Calculated properties

According to LDA, Pb3S2Se [P-3m1] (-1.6% biaxial strain in the (0001) plane) has an elastic strain energy of 3.762 meV/atom and an avg. in-plane stress (+ = tension) of -1.401 GPa.
According to optB88-vdW, SnSi4C5 [P3m1, #156] (remark: doubtful: it includes the strain energy of another functional's geometry) has a ΔHf of 0.1 eV per atom.
At the MACE-MPA-0 (machine-learned potential) level, the palladium selenide PdSe2 [Pa-3, #205] (-0.5% biaxial strain in the (111) plane) shows an atomic volume of 20 Å3/atom. In experiments on unstrained PdSe2 (Pbca), the volume is 21.20 Å³/atom (diffraction).
At the WC level, AgAlO2 [P63/mmc] shows an atomic volume of 11 Å3/atom. Measurements on it find a volume of 11.09 Å³/atom (diffraction).
At the rev-vdW-DF2 level, the lead indium selenide Pb2In2Se5 [P-3m1, #164] (remark: without LO-TO splitting) shows an ω_max(Γ) of 182 1/cm.
According to PBE+D3(BJ), W3MoSe6Te2 [Pmm2, #25] (+1.8% shear strain between [010] and [001]) has a hole conductivity effective mass (directional harmonic mean) of 0.979 m0, an elastic strain energy of 0.517 meV/atom and a shear stress component of 0.430 GPa.
At the PBEsol level, MgSiO3 [Imm2] (started as Imm2) shows a ΔHf of -2.7 eV per atom. Measurements on MgSiO3 (enstatite, Pbca) find a formation enthalpy of -1545.1 kJ/mol, or -3.2028 eV/atom (298 K).
At the PBEsol level, the Zr-Fe compound Zr2Fe [I4/mcm, #140] (+1.5% uniaxial strain along [100], other dimensions held) shows a N(E) within ~0.2 eV of EF of 1.042 states/eV per atom, an elastic strain energy of 2.401 meV/atom and an axial stress under uniaxial loading (tensile positive) of 2.683 GPa.